DFT results

| crystal | space group | functional | remark | result | experiment |
|---|---|---|---|---|---|
| AgCu3Ni2Sn2 | Pmm2, #25 | PET-OMat-S (machine-learned potential) | - | formation energy 0.01 eV atom⁻¹ | - |
| BaPbSn2Se6 | P4/mmm, #123 | PET-OMat-S (machine-learned potential) | - | formation energy -0.47 eV atom⁻¹ | - |
| MnNi2Sb | P4_2/mmc, #131 | PBE | not the ground state | net magnetic moment μ 1.05 μ_B/atom | MnNi2Sb (Fm-3m): saturation moment per atom = 0.8175 μB (low-temperature magnetization) |
| Ta2Ru3Ni3 | Pmmm, #47 | PET-OMat-S (machine-learned potential) | - | formation energy -0.30 eV atom⁻¹ | - |